Simulation summary

Crystal; Space group; Method; Result; measured
NaGaF4; I41/a; an optimally tuned hybrid (PBE-based); "tuned fraction of short-range exact exchange 43.6 %; WF spread Ω for the orbital used to tune the hybrid 0.67 Å²"; -
BiVO4; R3, no. 146; DFT-PBE; "mass density 3.53 g/cm^3; energy above the convex hull of competing phases 132 meV per atom; cohesion energy 5.25 eV/atom"; BiVO4 (pucherite, Pbcn): density = 6.57 g/cm³ (calculated from X-ray cell)
Cu2NiO3; C2, no. 5; DFT-r2SCAN; net magnetization 0.00 μB per atom; -
spinel Y2MgS4; -; DFT-r2SCAN; "mass density 3.17 g/cm^3; energy above the convex hull of competing phases 11 meV per atom; cohesion energy 5.30 eV/atom"; Y2MgS4 (α, Yb3S4 type, Pnma): density = 3.64 g/cm³ (low-temperature modification, X-ray)
Re6BeB2; Pbcn, no. 60; r2SCAN, harmonic; "softest optical mode frequency at the Γ point (r2SCAN, negative for an unstable mode) 59 1/cm; highest zone-centre mode frequency from r²SCAN, neglecting LO–TO splitting 669 1/cm; minimum r2SCAN phonon frequency at cell-doubling zone-boundary points (negative if imaginary) 32 1/cm; largest imaginary phonon frequency (r2SCAN, given as negative, 0 if none) 0 1/cm; highest r2SCAN phonon frequency 671 1/cm; average phonon frequency (r2SCAN) 273 1/cm"; -
vacancy-ordered double perovskite Cs2ZrCl6; -; DFT-HSE06; calculated VBM–CBM gap 5.00 eV; Cs2ZrCl6 (Fm-3m): optical gap = 4.77 eV (nanostructure, UV-visible absorption onset)
Ru2SeS3; P21; r2SCAN+rVV10; "mass density 6.75 g/cm^3; energy above the convex hull of competing phases 25 meV per atom; cohesion energy 4.89 eV/atom"; -
TaBr2F2; Pc, no. 7; r2SCAN+rVV10; net magnetization 0.20 μB per atom; -
TiMoC2; P63/mmc; DFT-r2SCAN; cell volume per atom 10.5 A^3/atom; -
SrNb2O6; Amm2; r2SCAN+U; net magnetization 0.00 μB per atom; -
LiSc2Rh; Fm-3m, no. 225; DFT-r2SCAN; E_form -0.55 eV/atom; -
FeCrVO7; Pm; DFT-PBE; "mass density 1.53 g/cm^3; energy above the convex hull of competing phases 28 meV per atom; cohesion energy 5.42 eV/atom"; -
Cs2Pt; P6_3/mmc, no. 194; HSEsol; calculated VBM–CBM gap 2.49 eV; -
Ag3CuF5; P4/mbm, no. 127; DFT-r2SCAN; net magnetization 0.00 μB per atom; -
Ca4Fe6O13; I-43m; r2SCAN+U; net magnetization 0.00 μB per atom; -
KSc(SO4)2; P-3m1, no. 164; DFT-HSE06; cell volume per atom 15.6 A^3/atom; -